Simulation summary

| Crystal | Symmetry | System | Method | Remark | Result | measured |
|---|---|---|---|---|---|---|
| Pb3Si5C4 | P3m1 | - | PET-OMat-S (machine-learned potential) | - | heat of formation 0.7 eV atom⁻¹ | - |
| TiTa2Nb2N5 | C2/m | - | PBE | - | atomic volume 11 Å³ per atom | - |
| TiCuAl2 | R3m | - | PBE | - | ρ × λ parallel to the c axis 29.17 10⁻¹⁶ Ω m² | - |
| rhombohedral InAlO3 | R3c | +0.5% biaxial strain in the (0001) plane | PBE | - | lattice parameter a 5.225 Å; c lattice constant 13.47 Å; ρ 5.938 g/cc; mean nearest-neighbor separation 1.956 Å; min. O–1NN distance 1.912 Å; distance from oxygen to the furthest atom in its first coordination sphere 2.305 Å | - |
| orthorhombic VMn3O8 | Pmmm | +0.5% biaxial strain in the (010) plane | MACE-MPA-0 (machine-learned potential) | - | ΔE vs. the undeformed cell 0.483 meV per atom; average in-plane stress (σ_xx + σ_yy)/2 (tensile > 0) 1.523 GPa | - |
| rhombohedral InGa4N5 | R3m | +1.5% shear strain between [11-20] and [1-100] | GFN1-xTB (tight binding) | - | ΔE vs. the undeformed cell 0.491 meV per atom; shear stress component 0.767 GPa | - |
| tetragonal KNaTa2Se6 | P4/mmm | - | PBEsol | - | heat of formation -0.7 eV atom⁻¹ | - |
| MnHgSSe | P3m1 | - | PBEsol | - | atomic volume 25 Å³ per atom | - |
| monoclinic AgAu3S2 | C2/m | on the lattice of KAu3S2 | HSE06@PBE | - | computed band gap 0.9 eV | - |
| BiInSb4Te9 | - | 2D slab, -0.8% biaxial strain in its plane | PET-MAD-S 1.6 (machine-learned potential) | - | ΔE vs. the undeformed cell 0.895 meV per atom; mean in-plane stress (σ_xx + σ_yy)/2 (negative in compression) -0.570 N/m | - |
| trigonal Al3P2As | P3m1 | - | PBEsol | - | electron effective mass 0.32 m₀ | - |
| rhombohedral Cd2SeTe | R-3m | - | PBE | - | electronic DOS in a window of about ±0.2 eV centered on the Fermi energy 0.313 states/eV per atom; mean Fermi velocity ⟨v_F⟩ 4.506 10⁵ m/s | - |
| tetragonal CsGaF4 | I-4m2 | - | PET-MAD-S 1.6 (machine-learned potential) | - | second-order elastic constant C44 10.99 GPa; isotropic Poisson ratio (VRH) 0.313; isotropic aggregate V_P 2.808 km s⁻¹; transverse sound velocity v_t of the polycrystalline aggregate 1.466 km s⁻¹; Debye characteristic temperature from elastic data 180.6 K | - |
| ReSeTe | P63mc | - | PBE+D3(BJ) | - | heat of formation 0.1 eV atom⁻¹ | - |
| orthorhombic InGaAsSb | Pmm2 | at 4.5 GPa | PET-OMat-S (machine-learned potential) | - | atomic volume 28 Å³ per atom | - |
| cubic Ga3AlN4 | P-43m | - | mBJ | - | computed lowest direct bandgap 3.450 eV | Ga3AlN4 (alloy, P63mc): band gap = 3.95 eV (film, 106 nm, 300 K, spectroscopic ellipsometry) |
| monoclinic Mn4ZnO8 | C2/m | - | CHGNet 0.3.0 (machine-learned potential) | - | Voigt–Reuss–Hill shear modulus 23.58 GPa; isotropic Young's modulus in the Voigt–Reuss–Hill (VRH) scheme 63.53 GPa; isotropic Poisson ratio (VRH) 0.347; isotropic aggregate V_P 4.764 km s⁻¹; transverse sound velocity v_t of the polycrystalline aggregate 2.305 km s⁻¹; Debye characteristic temperature from elastic data 337.9 K | - |
| cubic LaAuCdCu | F-43m | at 2 GPa | vdW-DF-cx | - | electronic DOS in a window of about ±0.2 eV centered on the Fermi energy 0.861 states/eV per atom; mean Fermi velocity ⟨v_F⟩ 4.612 10⁵ m/s | - |
| rhombohedral Hf4ZrCN4 | R3m | -2% biaxial strain in the (0001) plane | PBE | - | lattice parameter a 3.169 Å; c lattice constant 40.21 Å; ρ 12.44 g/cc; mean nearest-neighbor separation 2.256 Å; min. N–1NN distance 2.233 Å; distance from nitrogen to the furthest atom in its first coordination sphere 2.299 Å | - |
| NiRu2 | P-3m1 | - | LDA | - | electronic DOS in a window of about ±0.2 eV centered on the Fermi energy 1.358 states/eV per atom; ħω_p (directional average) 7.663 eV; in-plane Drude plasma frequency 8.248 eV; bare c-axis plasma frequency ω_p,c 6.333 eV; direction-averaged ρλ 4.227 10⁻¹⁶ Ω m²; basal-plane ρλ 3.778 10⁻¹⁶ Ω m² | - |
| orthorhombic CsCu2Cl3 | Cmcm | +4.5% biaxial strain in the (001) plane, other dimensions held | r2SCAN | - | mean nearest-neighbor separation 2.538 Å; min. Cs–1NN distance 3.617 Å; distance from cesium to the furthest atom in its first coordination sphere 3.678 Å | - |
| Li2TaPO6 | R-3 | - | MACE-MPA-0+D3(BJ) (machine-learned potential) | without LO-TO splitting | ω_max(Γ) 878 cm^-1 | - |
| AgIn | P-6m2 | - | PBEsol | - | ρ 9.285 g/cc; mean nearest-neighbor separation 2.925 Å; lattice parameter a 3.177 Å; c lattice constant 4.557 Å; mean distance between the indium site and the 12 closest atoms 3.051 Å | - |
| InS | - | 2D slab, +4.5% uniaxial strain along a shortest lattice vector, other dimensions held | PBEsol | - | ΔE vs. the undeformed cell 11.47 meV per atom; uniaxial stress as force per unit width (positive for tension) 2.489 N/m | - |